crystal & space group & case & method & remark & result & measured \\
\hline
VTaO5 & #107 & - & GGA-PBE & - & crystallographic density D_x 4.243 g/cm3; mean distance to the closest neighbouring atom 1.817 Å; lattice parameter along the a axis 5.144 Å; cell length c 9.227 Å; mean distance d_avg of the 5 nearest atoms from the V site 1.811 Å & - \\
NiPt2CoSi4 & #6 & at 6 GPa & GGA-PBEsol & - & density of states within about 0.2 eV of the Fermi energy 0.274 states/eV per atom & - \\
CuPb2O2Br & #166 & - & PBE+U & - & shear modulus (VRH average) 10.23 GPa; isotropic Young's modulus in the Voigt–Reuss–Hill (VRH) scheme 28.98 GPa; elastic modulus C11 70.32 GPa; elastic modulus C12 45.69 GPa; elastic modulus C13 50.15 GPa & - \\
Ni6As2P & P-6 & +2.25% biaxial strain in the (0001) plane & DFT-LDA & doubtful: the k-mesh, or the interpolation on it, may be too coarse & density of states within about 0.2 eV of the Fermi energy 0.665 states/eV per atom & - \\
PbCdSe2 & #187 & - & r2SCAN+rVV10 & - & density of states within about 0.2 eV of the Fermi energy 0.278 states/eV per atom & - \\
ThAl4C4 & I4/m & - & r2SCAN meta-GGA & - & shear modulus (VRH average) 113.4 GPa; isotropic Young's modulus in the Voigt–Reuss–Hill (VRH) scheme 279.0 GPa; elastic modulus C11 331.0 GPa; elastic modulus C12 92.27 GPa; elastic modulus C13 77.10 GPa & - \\
SnIn3Cu4 & #25 & -1% uniaxial strain along [100] & GGA-PBE & - & lattice parameter along the a axis 3.521 Å; unit-cell parameter b 4.169 Å; cell length c 9.980 Å; crystallographic density D_x 8.131 g/cm3; mean distance to the closest neighbouring atom 2.663 Å; smallest first-neighbour distance of tin 2.768 Å & - \\
NbTaSi2C4 & #156 & P3m1 order with 30% unlike pairs & r2SCAN meta-GGA & doubtful: it includes the strain energy of another functional's geometry & total energy minus that of the P3m1 configuration in which 40% of pairs are unlike -47.91 meV atom⁻¹ & - \\
InFeO3 & #155 & - & MACE-MPA-0 (machine-learned potential) & - & atomic volume 11.9 A^3/atom & InFeO3 (P63/mmc): volume = 11.67 Å³/atom (296 K, diffraction) \\
half-Heusler ZrNiSn & F-43m & -1% biaxial strain in the (001) plane & GGA-PBEsol & without LO-TO splitting & ω_max(Γ) 237 cm-1 & - \\
Ge4S5Se3 & - & 2D sheet, on the lattice of Sn4S5Se3 & DFT-LDA & - & calculated band gap E_g 0.27 eV & - \\
GaIn2Sb3 & #44 & - & DFT-LDA & - & lowest zone-center optical phonon frequency (negative if imaginary) 41.70 cm-1 & - \\